DFT results

ordered Sn0.25Ge0.75Te (No. 8); DFT (r2SCAN); lattice constant a: 7.830 Å; lattice constant b: 4.257 Å; lattice constant c: 14.39 Å; density: 6.016 g/cm³; mean distance to the nearest neighbour: 2.841 Å; mean distance from Sn to its 6 nearest neighbours: 3.185 Å
Hf2ZrSe4Te2 (No. 12); PBE+D3(BJ); lattice constant a: 14.33 Å; lattice constant b: 3.770 Å; lattice constant c: 9.011 Å; density: 7.239 g/cm³; mean distance to the nearest neighbour: 2.708 Å; β of the conventional cell: 106.1 °
Ga3Al2N5 (I-4m2); DFT (PBE); lattice constant a: 3.178 Å; lattice constant c: 22.40 Å
ZrMoTe4 (No. 187), point defect Br_Te (next to 3 Mo), 25% Br; rev-vdW-DF2; lattice constant a: 3.705 Å; lattice constant c: 13.74 Å; mean distance from the doped site to its 3 nearest neighbours: 2.701 Å; change in volume per atom: -2.001 %
ordered Ta0.5Nb0.5SeTe (No. 187), point defect Sb_Se, 1 in 8; PBE+D3(BJ); lattice constant a: 3.549 Å; lattice constant c: 13.03 Å; mean distance from the doped site to its 3 nearest neighbours: 2.805 Å; change in volume per atom: 1.752 %
MnTiO3 (R3c), Fe substituting for Mn, 1 in 8; DFT (PBEsol); lattice constant a: 5.088 Å; lattice constant c: 13.80 Å; mean distance from the doped site to its 6 nearest neighbours: 2.081 Å; change in volume per atom: -0.591 %
WMo2 (No. 12), point defect Pb_Mo (next to 4 Mo and 4 W), 25% Pb; DFT (r2SCAN); lattice constant a: 9.874 Å; lattice constant b: 4.542 Å; lattice constant c: 5.575 Å; mean distance from the doped site to its 8 nearest neighbours: 2.851 Å; change in volume per atom: 6.685 %
β-Ge3N4 (No. 176); DFT (PBEsol); lattice constant a: 8.050 Å; lattice constant c: 3.082 Å [expt.: a = 8.032, c = 3.078 Å (β)]
B1 LaP; DFT (PBEsol); lattice constant a: 5.978 Å; density: 5.281 g/cm³; mean distance to the nearest neighbour: 2.989 Å; shortest distance between two atoms: 2.989 Å [expt.: a = 6.02 Å (cubic), density = 5.22 g/cm³]
Ga2AlAs3 (Cm), Zn substituting for Ga (site 2 of 2), under -1.6% of biaxial strain in the (10-10) plane ({211} on the underlying cubic axes), 25% Zn; DFT (PBE); lattice constant a: 7.112 Å; lattice constant b: 4.006 Å; lattice constant c: 9.808 Å; mean distance from the doped site to its 4 nearest neighbours: 2.471 Å; change in volume per atom: -0.151 %
MgGeO2 (No. 62); DFT (r2SCAN); lattice constant a: 6.362 Å; lattice constant b: 3.362 Å; lattice constant c: 10.00 Å; density: 4.002 g/cm³; mean distance to the nearest neighbour: 1.904 Å; shortest distance between two atoms: 1.831 Å
zinc-blende AlP (F-43m), Si substituting for P, 1 in 16; DFT (PBE); lattice constant a: 5.521 Å; mean distance from the doped site to its 4 nearest neighbours: 2.431 Å; change in volume per atom: 0.851 %
IrCoNiSi6 (No. 107); DFT (PBEsol); lattice constant a: 3.826 Å; lattice constant c: 16.65 Å; density: 6.520 g/cm³; mean distance to the nearest neighbour: 2.331 Å; shortest distance between two atoms: 2.295 Å
CdHg2S3 (No. 156); DFT (PBEsol); lattice constant a: 4.154 Å; lattice constant c: 10.15 Å
IrNiSi4 (No. 166); DFT (PBEsol); lattice constant a: 3.917 Å; lattice constant c: 19.23 Å; density: 7.082 g/cm³; mean distance to the nearest neighbour: 2.362 Å; mean distance from Ir to its 8 nearest neighbours: 2.433 Å
LaRu2Si2 (I4/mmm); DFT (PBEsol); lattice constant a: 4.196 Å; lattice constant c: 9.859 Å [expt.: a = 4.22, c = 9.951 Å (diffraction)]
MgPd5P (P4/mmm); DFT (PBEsol); lattice constant a: 3.887 Å; lattice constant c: 6.856 Å
SiGe (Iba2); DFT (PBE); lattice constant a: 6.842 Å; lattice constant b: 6.843 Å; lattice constant c: 6.842 Å
Co2FeSi (Fm-3m); DFT (PBEsol); lattice constant a: 5.547 Å [expt.: a = 5.647 Å (L2_1 full-Heusler)]
3C-SiC (F-43m); DFT (PBE); lattice constant a: 4.388 Å [expt.: a = 4.349 Å (β (cubic))]
ordered Ga0.25In0.75N (No. 215), point defect C_N, 6.25% C; DFT (PBE); lattice constant a: 4.933 Å; mean distance from the doped site to its 4 nearest neighbours: 2.140 Å; change in volume per atom: 0.540 %
ordered Hf0.5Ti0.5GeO4 (No. 65), vanadium-for-Ge substitution, 1 in 4; DFT (PBE); lattice constant a: 6.500 Å; lattice constant b: 6.586 Å; lattice constant c: 6.014 Å; mean distance from the doped site to its 6 nearest neighbours: 1.956 Å; change in volume per atom: 0.402 %
ordered Sb2Se1.5Te1.5 (No. 6); PBE+D3(BJ); lattice constant a: 11.65 Å; lattice constant b: 4.104 Å; lattice constant c: 12.21 Å; density: 6.298 g/cm³; mean distance to the nearest neighbour: 2.786 Å; β of the conventional cell: 90.39 °
ordered GeSe0.75Te0.25, point defect Li_Ge (next to 2 Se and 1 Te) in a sheet, 1 in 16; DFT (PBEsol) (remark: doubtful: the k-mesh, or the interpolation on it, may be too coarse); lattice constant a: 7.936 Å; lattice constant b: 8.162 Å; height between the outermost atoms: 3.172 Å
TiMo2ReS8 (No. 25); PBE+D3(BJ); lattice constant a: 3.186 Å; lattice constant b: 11.67 Å; lattice constant c: 5.524 Å; density: 5.520 g/cm³; mean distance to the nearest neighbour: 2.390 Å; mean distance from Mo to its 6 nearest neighbours: 2.403 Å
Ge3Si5 (Pmm2), under +1.5% of biaxial strain in the (001) plane; DFT (PBEsol); lattice constant a: 3.969 Å; lattice constant b: 7.935 Å; lattice constant c: 5.456 Å
ScAl (No. 166), under +4.5% of biaxial strain in the (111) plane; DFT (PBEsol); lattice constant a: 4.943 Å; lattice constant c: 5.762 Å
Ti3Pd5 (No. 123); DFT (PBEsol); lattice constant a: 3.259 Å; lattice constant c: 11.34 Å [expt.: a = 3.263, c = 11.436 Å (tetragonal tP8)]
ordered Sn0.5Si0.5O2 (No. 20); DFT (PBEsol); lattice constant a: 7.208 Å; lattice constant b: 7.237 Å; lattice constant c: 7.474 Å; density: 3.591 g/cm³; mean distance to the nearest neighbour: 1.688 Å; mean distance from Sn to its 4 nearest neighbours: 1.945 Å
α-Ti (P63/mmc); DFT (PBEsol); lattice constant a: 2.895 Å; lattice constant c: 4.582 Å [expt.: a = 2.95 Å (α, 298 K)]
PdTe2 (No. 205); DFT (r2SCAN); lattice constant a: 6.669 Å; density: 8.099 g/cm³; mean distance to the nearest neighbour: 2.761 Å; mean distance from Te to its 4 nearest neighbours: 2.803 Å [expt.: PdTe2 (Cd(OH)2 (C6) type, P-3m1): density = 8.33 g/cm³ (single crystal, pycnometry)]
PbSiSe3 (No. 160), point defect Ga_Pb, 14.3% Ga; rev-vdW-DF2; lattice constant a: 3.668 Å; lattice constant c: 32.79 Å; mean distance from the doped site to its 3 nearest neighbours: 2.332 Å; change in volume per atom: 0.793 %